First-principles data

## MgCr2O4 (Cmcm)
optB86b-vdW results
remark: in its own antiferromagnetic order
total magnetic moment per atom: 0.00 μB/atom

## 2-manganese tetraphosphide
r2SCAN results
total magnetic moment per atom: 0.00 μB/atom

## alpha-titanium(III) oxide
rVV10 results
total magnetic moment per atom: 0.00 μB/atom

## chalcopyrite AgFeSe2 (I-42d, #122)
HSE06+D3 results
remark: in its own antiferromagnetic order
total magnetic moment per atom: 0.00 μB/atom

## La3 Si2 (P4/mbm, #127)
revPBE+D3 results
total magnetic moment per atom: 0.00 μB/atom

## GdPd3 (Pm-3m)
RPBE results
remark: in its own antiferromagnetic order
total magnetic moment per atom: 0.00 μB/atom
observed: saturation moment per atom 1.75 μB (cubic AuCu3 type, 1.8 K, isothermal magnetisation)

## linnaeite (tricobalt tetrasulfide)
BEEF-vdW results
remark: in its own antiferromagnetic order
total magnetic moment per atom: 0.00 μB/atom

## Fe1 Ge3 K2 Se8 (P21, #4)
PBE0 results
total magnetic moment per atom: 0.00 μB/atom